Within DFT (r2SCAN), neutral Ga_Al in InGaAl2O6 in R-3 (40-atom host supercell) is found to have a theoretical largest energy gap near the Fermi level of 3.836 eV and a theoretical energy of the lowest unoccupied state relative to the highest occupied state of 3.836 eV. Neutral V_In (site 3 of 8) in In8Te3Se4S in P3m1 (48-atom host supercell) was studied in HSE06+D3(BJ), where its theoretical largest energy gap near the Fermi level equals 0.635 eV, its theoretical energy of the lowest unoccupied state relative to the highest occupied state equals 0.000 eV and its largest single-site spin moment (m_max) equals 0.103 Bohr magnetons. Within evGW@r²SCAN, HgZnSe2 in P1 is found to have a theoretical largest energy gap near the Fermi level of 0.606 eV and a theoretical energy of the lowest unoccupied state relative to the highest occupied state of 0.606 eV. Within hybrid DFT (HSE06), P substituting for O (3-fold site) in CaMgAsO4F in C2/c (6.25% P) is found to have a theoretical largest energy gap near the Fermi level of 2.086 eV, a theoretical energy of the lowest unoccupied state relative to the highest occupied state of 2.001 eV, a net μ_spin per cell of 1 Bohr magnetons and a largest single-site spin moment (m_max) of 0.409 Bohr magnetons. Within N12-SX, neutral V_Se (site 3 of 6) in Rb2ZnP2Se6 in P-1 (44-atom host supercell) is found to have a theoretical largest energy gap near the Fermi level of 2.600 eV and a theoretical energy of the lowest unoccupied state relative to the highest occupied state of 2.600 eV. Neutral V_Ge in Sr4GeS5 in I4 (40-atom host supercell) was studied in revM11, where its theoretical largest energy gap near the Fermi level equals 6.340 eV and its theoretical energy of the lowest unoccupied state relative to the highest occupied state equals 6.340 eV. Sc_Zr in half-Heusler ZrPdGe (1 of 8 replaced) was studied in hybrid DFT (HSE06), where its theoretical largest energy gap near the Fermi level equals 0.793 eV and its theoretical energy of the lowest unoccupied state relative to the highest occupied state equals 0.000 eV. C_N (next to 2 Al, 1 Ga and 1 In) in InGaAl3N5 in Cm (1 of 15 replaced) was studied in hybrid DFT (HSE06), where its theoretical largest energy gap near the Fermi level equals 1.793 eV, its net μ_spin per cell equals 1 Bohr magnetons and its largest single-site spin moment (m_max) equals 0.400 Bohr magnetons. K replacing Rb in monoclinic RbBeCl₃ in C2/m (1 in 6) was studied in HISS, where its theoretical largest energy gap near the Fermi level equals 7.675 eV and its theoretical energy of the lowest unoccupied state relative to the highest occupied state equals 7.675 eV. Neutral V_Te in K2NaLiTe2 in P-4m2 (24-atom host supercell) was studied in TASK, where its theoretical largest energy gap near the Fermi level equals 2.053 eV and its theoretical energy of the lowest unoccupied state relative to the highest occupied state equals 1.716 eV. Within PBE0-1/3, Se substituting for O (1-fold site) in alpha-V2O5 in Pmmn (1 in 20) is found to have a theoretical largest energy gap near the Fermi level of 3.400 eV and a theoretical energy of the lowest unoccupied state relative to the highest occupied state of 3.400 eV. In experiments on undoped V2O5 (Pmmn), the band gap is 2.3 eV. Within DFT (PBEsol), Zn3SSe2 in P3m1 is found to have a theoretical largest energy gap near the Fermi level of 1.350 eV and a theoretical energy of the lowest unoccupied state relative to the highest occupied state of 1.350 eV. Within DD-RSH-CAM, BaZrSiO5 in C2/c is found to have a theoretical largest energy gap near the Fermi level of 7.462 eV and a theoretical energy of the lowest unoccupied state relative to the highest occupied state of 7.462 eV. Within hybrid DFT (HSE06), marcasite iron disulphide is found to have a theoretical largest energy gap near the Fermi level of 2.298 eV and a theoretical energy of the lowest unoccupied state relative to the highest occupied state of 2.298 eV. Within r²SCANh, Ba2SrUO6 in R-3 is found to have a theoretical largest energy gap near the Fermi level of 3.595 eV and a theoretical energy of the lowest unoccupied state relative to the highest occupied state of 3.595 eV. Mg_Zn in pyrite-type zinc dioxide (12.5% Mg substitution) was studied in hybrid DFT (HSE06), where its theoretical largest energy gap near the Fermi level equals 4.661 eV and its theoretical energy of the lowest unoccupied state relative to the highest occupied state equals 4.661 eV. Experimentally, ZnO2 (Pa-3) has a band gap of 4.5 eV (nanostructure, optical measurement).